CuAgSbO3 (Pc); PBEsol; calculated lowest direct bandgap: 1.167 eV
A15 trimolybdenum silicide; OFR2; average volume per atom: 14 Å^3/atom [measured: volume = 14.64 Å³/atom (diffraction)]